| Crystal | Symmetry | Functional | Result | experiment |
|---|---|---|---|---|
| triclinic Sn(IO3)4 (tin(IV) iodate) | P-1 | r2SCAN+rVV10 | computed VBM–CBM gap 3.33 eV | band gap = 3.96 eV |
| monoclinic SbSe2 | C2/m | r2SCAN+rVV10 | enthalpy of formation -0.24 eV/atom | - |